DFT results

HSE06+D3(BJ) predicts that SbO2 [C2/m] has a volume of 14.1 Å^3/atom. As measured, SbO2 (Pna21) has a volume of 12.90 Å³/atom (diffraction).
PBEsol predicts that Ta₂CAs [R3m, rhombohedral] has an elastic modulus C13 of 195.1 GPa, an elastic modulus C33 of 389.6 GPa, an elastic modulus C44 of 175.3 GPa, a Drude plasma energy ħω_p averaged over directions of 5.872 eV, a basal-plane Drude plasma energy ħω_p of 5.714 eV and a free-carrier plasma energy in the c direction of 6.176 eV.
BLYP predicts that BaPtGa [P-6m2] has a compression modulus of 49 GPa.
r²SCAN+rVV10 gives CuHfSc₄ [P4/mmm, tetragonal] (in the Sc₄HfAg lattice) a density of electronic states g(E) within roughly 0.2 eV on either side of the Fermi level of 1.097 states/eV per atom.